Simulation summary

GGA-PBE gives monoclinic PdCoSi2 [P21] a lattice parameter a of 4.640 Å, a unit-cell edge length b of 4.663 Å, a unit-cell parameter c of 4.653 Å, a calculated density of 7.310 g/cm3, an average nearest-neighbour interatomic distance of 2.400 Å and a cell angle beta (conventional cell) of 91.85 degrees.

DFT-LDA gives Ti_{Al} (next to 1 As and 3 P) in orthorhombic Al3P2As [C222] (site fraction 1/12) a net spin magnetic moment per cell of 1 Bohr magnetons and a largest single-site spin moment (m_max) of 0.814 Bohr magnetons.

MACE-MPA-0 (machine-learned potential) gives alpha-quartz GeO2 [P3221] a cell volume per atom of 14 Å^3/atom. Experiment gives it a volume of 13.54 Å³/atom (298 K, diffraction).

GGA-PBEsol gives the (100) surface of VO2(R) (6.8 Å thick film) an average nearest-neighbour interatomic distance of 1.826 Å, a z_max − z_min of the slab's atomic positions of 6.482 Å and a shortest interatomic distance of 1.775 Å.

RPBE gives monoclinic AlInO3 [Cc] an electron band mass of 0.39 m_e.

GGA-PBEsol predicts that tetragonal Ni2HfSi2(100) [I4/mmm] (7.4 Å thick film) has a surface formation energy of 2.5 J/m2.

GGA-PBEsol predicts that rhombohedral K2AlBZrO6 [R3m] has an electron band mass of 0.51 m_e.

optB88-vdW predicts that orthorhombic TiSiGe(110) [F222] (8.4 Å thick film) has a work function of 4.0 eV.

GGA-PBEsol predicts that orthorhombic CrB(001) (7.2 Å thick film) has a magnetic moment per atom of 0.3 μB per atom.

DFT-LDA predicts that a nanosheet of monoclinic ordered Sn0.5Ge0.5SSe [Pm] (2-layer) (remark: doubtful) has a conduction band minimum below the vacuum level of 6.0 eV.

r2SCAN meta-GGA predicts that Y_{Zr} (site 1 of 2) in tetragonal ordered Hf0.25Zr0.75O2 [I-42m] (site fraction 1/12) has a lattice parameter a of 5.108 Å, a unit-cell parameter c of 10.45 Å, an avg. dopant–NN distance (4 neighbors) of 2.249 Å and a change in cell volume per atom of 1.016 %.

GGA-PBEsol gives monoclinic ordered Zr0.5Ti0.5Si2(001) [P2/c] (4.3 Å thick film) a surface formation energy of 2.0 J/m2.

PET-OMat-S (machine-learned potential) gives orthorhombic NbTi4N5(001) [Immm] (7.6 Å thick film) a surface formation energy of 2.5 J/m2.

GGA-PBE gives a neutral H interstitial in SnGeSeTe [R3m] (28-atom cell, from the pure elements) (remark: doubtful) a formation enthalpy of 1.2 eV.

rev-vdW-DF2 predicts that Sn_{Ga} in rhombohedral GaBP2 [R3m] (site fraction 1/7) (remark: doubtful) has a substitutional energy of 2.1 eV.

r2SCAN meta-GGA predicts that Sb substituting for Sn in Ba2ZrSnO6 [Fm-3m] (1 in 4) has a lattice parameter a of 8.361 Å, an avg. dopant–NN distance (6 neighbors) of 2.113 Å and a change in cell volume per atom of 1.085 %.

GGA-PBEsol gives trigonal Al2CS(11-20) [P3m1] (5.2 Å thick film) a surface formation energy of 1.4 J/m2.

PET-OMat-S (machine-learned potential) predicts that Va_{Na}^0 (site 1 of 2) in cubic Zn3Na2Te4 [P-43m] (36-atom supercell, elemental reference states) has a formation enthalpy of 1.0 eV.

r2SCAN meta-GGA predicts that S_{As} in monoclinic Al4GaInP4As2 [C2] (site fraction 1/6) has a lattice parameter a of 5.603 Å, a unit-cell edge length b of 16.77 Å, a unit-cell parameter c of 5.595 Å, an avg. dopant–NN distance (4 neighbors) of 2.495 Å and a change in cell volume per atom of -0.670 %.

PBEsol+U gives tetragonal SnTiO4(100) [I-4m2] (5.8 Å thick film) (remark: doubtful: it includes the strain energy of another functional's geometry) a surface formation energy of 0.9 J/m2.

PBEsol+U predicts that chalcopyrite GaCuSe2(110) (10.0 Å thick film) (remark: doubtful: it includes the strain energy of another functional's geometry) has a surface formation energy of 0.4 J/m2.

DFT-LDA predicts that N_{O} (next to 1 Ta and 2 W) in orthorhombic WTaO4 [Cmmm] (6.25% N doping) (remark: doubtful: the cells may differ in a second way, such as a distortion that only some of them made, so their differences needn't come from the stated change) has an electronic DOS in a window of about ±0.4 eV centered on the Fermi energy of 0.361 states/eV per atom.

GGA-PBE predicts that Sb_{Ge} in trigonal CGeSi6 [P3m1] (site fraction 1/4) has a lattice parameter a of 3.734 Å, a unit-cell parameter c of 12.33 Å, an avg. dopant–NN distance (4 neighbors) of 2.564 Å and a change in cell volume per atom of 2.454 %.

GGA-PBE predicts that Va_{Mo}^0 in hexagonal Mo2N [P63/mmc] (periodic cell with 24 atoms) has an electronic DOS in a window of about ±0.4 eV centered on the Fermi energy of 0.677 states/eV per atom.

HSE06@PBE predicts that orthorhombic BaCl2 [Pnma] has a calculated widest band gap in the vicinity of the Fermi level of 6.321 eV and a calculated energy separation between the highest filled and lowest empty states of 6.321 eV.

GGA-PBEsol predicts that layered hexagonal AlN(11-20) [P63/mmc] (13.2 Å thick film) has a conduction band minimum below the vacuum level of 2.6 eV. When AlN (wurtzite, P63mc) is measured, the electron affinity is 1.9 eV (298 K).

GGA-PBE predicts that tetragonal Ga3Fe(001) [P42/mnm] (6.6 Å thick film) (remark: doubtful) has a work function of 4.2 eV.

r2SCAN meta-GGA predicts that Va_{Y}^0 in cubic CuY [Pm-3m] (32-atom host supercell, Y-rich regime) has a formation enthalpy of 2.3 eV.

GGA-PBEsol predicts that the (001) surface of rock-salt MgS [Fm-3m] (12.9 Å film) has a surface formation energy of 0.5 J/m2.

GGA-PBEsol gives the (110) surface of LiAgTe [F-43m] (11.5 Å film) an average nearest-neighbour interatomic distance of 2.759 Å, a z_max − z_min of the slab's atomic positions of 9.599 Å and a shortest interatomic distance of 2.712 Å.

DFT-LDA predicts that tetragonal ordered Mg0.75Zn0.25S(110) [P4/mmm] (12.7 Å thick film) has an ionization potential (IP) of 5.4 eV.

GGA-PBEsol predicts that rhombohedral Pb2GaHg2Pt(11-20) [R-3m] (9.5 Å thick film) has a work function of 4.2 eV.